First-principles data

At the r²SCAN level, ScInTe3 (C2/m) shows an energy of formation of -0.89 eV/atom.
According to r²SCAN, the (010) facet of CaGe2O5 (Pbam, orthorhombic) has a surface energy of 1.40 J/m2.
At the r2SCAN+U level, CuWO3F2 (P21/m, monoclinic) shows a shear modulus of 48 GPa and a Young's modulus of 120 GPa.
According to r2SCAN+rVV10, with independent particles, Ga3Se4 (P-43m) has a film's extinction coefficient k at 365 nm of 0.75 and a film's refractive index n at 365 nm of 3.02.
At the r²SCAN level, intermetallic MnCoGa (P4/mmm, tetragonal) shows a largest atomic moment of 3.46 μB, a magnetisation of 0.35 T, a size of the spin polarisation at Fermi level of 42 % and a lead of parallel spins over the best other order of -32 meV per magnetic atom.
According to r²SCAN, the (211) surface of Os2TaAl (Fm-3m) has a work function of 4.28 eV.
Experimentally, BaSe3 (P-421m) has a band gap of 1.6 eV (powder, optical absorption edge). At the HSE level, BaSe3 (Aea2) shows a theoretical band gap of 1.33 eV.
According to r²SCAN, intermetallic Mg3Mn2Co7 (R-3m, rhombohedral) has a shear modulus of 59 GPa and a Young's modulus of 153 GPa.
According to r²SCAN, Hf2ZrGe2 (P4/mbm) has a bulk modulus of 137 GPa.
According to r²SCAN, lanthanum nickel copper antimonide (La2Ni4CuSb3) (P-4m2, tetragonal) has a mean ε2 of the transitions between bands from 800 to 2500 nm of 30.0, a mean absorption of a small sphere in water from 700 to 1350 nm of 7.2 μm² per μm³ and a mean absorption of a small sphere in water from 400 to 700 nm of 18.7 μm² per μm³.
At the r²SCAN level, the (10-1) facet of BeSiSbP (Cc, monoclinic) (remark: may be polar) shows a surface energy of 1.01 J/m2.
At the r²SCAN level, Cu2BeSiS4 (I-42m, tetragonal) shows an energy of formation of -0.70 eV/atom.